Calculated properties

DFT (PBEsol) gives the (0 1 0) surface plane of Nb2AsP in #44 (5.1 Å thick) a theoretical band gap of 0.00 eV.
HSE06 hybrid DFT gives a two-dimensional structure of HfZrSn2Se8 (remark: doubtful: the step to a band edge, which was taken from another method's bands, may not hold here) a theoretical band gap of 0.00 eV.
DFT (PBE) predicts that the (0 0 1) surface plane of Ta2NbGe6 in #21 (13.6 Å thick) has a theoretical band gap of 0.00 eV.
HSE06@PBE predicts that the (0 0 1) surface plane of silver(I) perrhenate (AgReO4) in #88 (8.5 Å thick) has a theoretical band gap of 3.71 eV.
HSE06+D3(BJ) gives a two-dimensional structure of antimony oxysulfide (Sb2OS2) a theoretical band gap of 2.74 eV.
DFT (PBE) gives a two-dimensional structure of 2H-tungsten disulphide in #194 (4 ML) a theoretical band gap of 1.15 eV. Experiment gives WS2 (P63/mmc) an optical gap of 1.98 eV (nanostructure, 1 layer, room-temperature photoluminescence).
PBE0@PBE gives Li2NbBiO6 in R-3 a theoretical band gap of 3.34 eV.
HSEsol predicts that Lu2VAsS8 in #119 has a theoretical band gap of 1.70 eV.